DFT results

MgZn3STe3 in Amm2 by AM05 -> hole effective mass m_h* harmonically averaged over directions 0.244 m₀
Cs2NaTiCl6 in Fm-3m, at 1.5 GPa by SOGGA11 -> atomic volume 33.7 Å3/atom
NbMo3Se6Te2 in P3m1 by HSE06+D3(BJ) (remark: doubtful: it includes the strain energy of another functional's geometry) -> heat of formation -0.67 eV atom⁻¹
C6H4S4 in P-1, at 1 GPa by PET-OMat-S+D3(BJ) (machine-learned potential) -> lowest zone-center optical phonon frequency (negative if imaginary) 26.43 cm^-1
ordered Mo0.5W0.5Pt3Ge4 in R3 by MACE-MPA-0 (machine-learned potential) -> VRH shear modulus G 16.61 GPa, Young's modulus E in the Hill approximation 47.64 GPa, C11 127.8 GPa, C12 108.1 GPa, C13 112.9 GPa, C33 182.7 GPa
TaLaN2O in Fmmm, uniaxial strain ε = -3% along [100] by HSE03 -> calculated direct gap E_g,dir 1.470 eV; vs experiment: unstrained TaLaN2O (alloy, Imma): band gap = 2.0 eV (optical measurement)
Cu7Au in P-6m2 by EAM (force field) -> atomic volume 12.6 Å3/atom
MgCd4Zn3S8 in P3m1 by GAM -> calculated direct gap E_g,dir 1.757 eV
Pb2HfNbO6 in I4mm by hybrid DFT (HSE06) (remark: doubtful: it includes the strain energy of another functional's geometry) -> total energy with respect to the P4/mmm structure -6.12 meV/atom
CaRb2H4 in I4/mmm by SevenNet-0 (machine-learned potential) -> heat of formation -0.35 eV atom⁻¹
C14H4S12 in P-1, at 6 GPa by rVV10 -> lowest zone-center optical phonon frequency (negative if imaginary) 72.20 cm^-1
CsRbPdSe2 in C2/m, C2/m order with 36% unlike pairs by r2SCANh (remark: doubtful: it includes the strain energy of another functional's geometry) -> relative energy taking the C2/m atomic ordering with 71% unlike-species pairs as zero -4.963 meV/atom
Y2SrBaO5 in P-1 by hybrid DFT (HSE06) -> calculated direct gap E_g,dir 4.748 eV
GaZn2Y3 in P-3m1 by SevenNet-0 (machine-learned potential) (remark: without LO-TO splitting) -> highest optical phonon frequency at Γ 124 cm^-1
YLa6Se8 in Fm-3m by MS-PBEl -> heat of formation -2.03 eV atom⁻¹
Ti4CoGa3 in P4/mmm by DFT (PBEsol) -> bulk elastic modulus 140 GPa
Mn6O in P-31m, uniaxial strain ε = -1.5% along [11-20] by PBEsol+DMFT -> largest paramagnetic-state d-shell local moment at long times 0.619 μB, largest instantaneous d-electron local moment 2.177 μB, quasiparticle mass renormalization 1.836
Cd2Ge3O8 in C2/m, uniaxial strain ε = +1.2% along [100] by LAK -> calculated band gap E_g 2.56 eV
BaSrSn4 in P2/m by DFT (r2SCAN) -> heat of formation -0.65 eV atom⁻¹
RuLuBa2O6 in P4/mmm by DFT (r2SCAN) -> atomic volume 14.5 Å3/atom; vs experiment: RuLuBa2O6 (Fm-3m): volume = 14.15 Å³/atom (diffraction)
ZnPb2S3 in Amm2 by SevenNet-0 (machine-learned potential) -> lowest zone-center optical phonon frequency (negative if imaginary) -157.9 cm^-1
CdZn4S3Te2 in Imm2 by DFT (PBEsol) -> heat of formation -0.56 eV atom⁻¹
Mn2Se3 in P21/m by DFT (PBEsol) -> total magnetic moment per atom 1.07 μ_B/atom
SbSeBr in P63mc by PET-OMAD-S+D3(BJ) (machine-learned potential) -> bulk elastic modulus 31 GPa
Y6GeTe3Se2 in C2/m by DFT (r2SCAN) -> bulk elastic modulus 69 GPa
PbSi4C4Sn in Cm by PET-MAD-S 1.6 (machine-learned potential) -> lowest zone-center optical phonon frequency (negative if imaginary) 54.69 cm^-1
Ru6Mo in C2/m, (001) biaxial strain, ε = -0.8% by DFT (r2SCAN) -> atomic volume 13.8 Å3/atom
ordered Mg0.8Hg0.2Te in R-3m by DFT (PBEsol) -> atomic volume 26.2 Å3/atom
InCdLiSe3 in Cm, (010) biaxial strain, ε = +2% by hybrid DFT (HSE06) -> calculated band gap E_g 1.90 eV
Cs2KInCl4 in Cm by hybrid DFT (HSE06) -> atomic volume 39.4 Å3/atom
InGa7Te3Se5 in P3m1, -1.5% biaxial strain in the (0001) plane by rev-vdW-DF2 -> E_strained − E_unstrained 3.767 meV/atom, direction-averaged in-plane stress σ_ip (positive for tension) -1.423 GPa
CrCuTe2 in R-3m, external pressure of 6 GPa by TM -> calculated band gap E_g 0.00 eV